Computed values

ordered W0.5Mo0.5 (Cmmm, orthorhombic) was studied in revPBE, where its bulk modulus equals 283 GPa. Li2ZrSeO6 (R3) was studied in PET-OMat-S+D3(BJ) (machine-learned potential), where its bulk modulus equals 140 GPa. Within PET-MAD-S 1.6 (machine-learned potential), Ga3Al4PAs6 (Cm) is found to have a bulk modulus of 68 GPa. Measurements on Ag (Fm-3m) find a bulk modulus of 101 GPa. silver (Ag) (Fm-3m, cubic) was studied in AM05, where its bulk modulus equals 115 GPa. Within PBEsol, CdZnGa4O8 (F-43m, cubic) (remark: doubtful) is found to have a bulk modulus of 178 GPa. In3PAs2 (Imm2, orthorhombic) was studied in r2SCAN+D3(BJ), where its bulk modulus equals 63 GPa. RbZn2BO3H2 (R32) was studied in SevenNet-0 (machine-learned potential) (remark: doubtful: it relaxed to a cell whose proportions differ from the given one's by over 8%), where its bulk modulus equals 24 GPa. When LaAlO3 (R-3c) is measured, the bulk modulus is 195.8 GPa (average of Carpenter et al.'s measured elastic constants). cubic LaAlO3 (Pm-3m) was studied in SevenNet-l3i5 (machine-learned potential), where its bulk modulus equals 196 GPa. Experimentally, unstrained HgSe (zincblende, F-43m) has a bulk modulus of 50 GPa. Within Stillinger-Weber (force field), mercury selenide (HgSe) (F-43m, cubic) (in the HgS lattice) is found to have a bulk modulus of 72 GPa. Within PBEsol, Hg2CdTe3 (P3m1, trigonal) (in the Hg2ZnTe3 lattice) is found to have a bulk modulus of 57 GPa. Within LDA, PbSnTe2 (R-3m) is found to have a bulk modulus of 50 GPa. Experiment gives LaS (Fm-3m) a bulk modulus of 83 GPa (fcc). Within LDA, rock-salt lanthanum monosulfide is found to have a bulk modulus of 96 GPa. Y2ScAlO6 (P-6m2, hexagonal) was studied in SevenNet-l3i5 (machine-learned potential), where its bulk modulus equals 161 GPa. Experimentally, Pt (Fm-3m) has a bulk modulus of 278.3 GPa (298 K, isothermal). hcp platinum was studied in EAM (force field), where its bulk modulus equals 269 GPa. In the lab, Ti (P63/mmc) shows a bulk modulus of 108 GPa (polycrystal, annealed, commercial purity). α-titanium (P6_3/mmc, hexagonal) was studied in EAM (force field), where its bulk modulus equals 111 GPa. Within MACE-MPA-0 (machine-learned potential), NiBi4 (P4/nbm, tetragonal) is found to have a bulk modulus of 45 GPa. Al2TeSe (R3m) was studied in MACE-MPA-0+D3(BJ) (machine-learned potential), where its bulk modulus equals 30 GPa. In experiments on CdTe (F-43m), the bulk modulus is 42.1 GPa. zinc-blende cadmium telluride was studied in MACE-MPA-0 (machine-learned potential), where its bulk modulus equals 33 GPa. Mn2FeSi (Fm-3m, cubic) was studied in SevenNet-l3i5 (machine-learned potential) (remark: not the ground state), where its bulk modulus equals 216 GPa. Within PET-OMat-S (machine-learned potential), Ti2TaNbRu4 (P4/mmm, tetragonal) is found to have a bulk modulus of 220 GPa. TaW5 (Cmmm, orthorhombic) was studied in SevenNet-l3i5 (machine-learned potential), where its bulk modulus equals 306 GPa. Within SevenNet-0 (machine-learned potential), Ti2CN (P4/mmm, tetragonal) (in the Zr2CN lattice) is found to have a bulk modulus of 86 GPa. Within rigid-ion Morse (force field), Zn2SnGeO6 (R3, rhombohedral) is found to have a bulk modulus of 165 GPa. ordered GeS0.5Se0.5 (R-3m, rhombohedral) was studied in LDA, where its bulk modulus equals 72 GPa.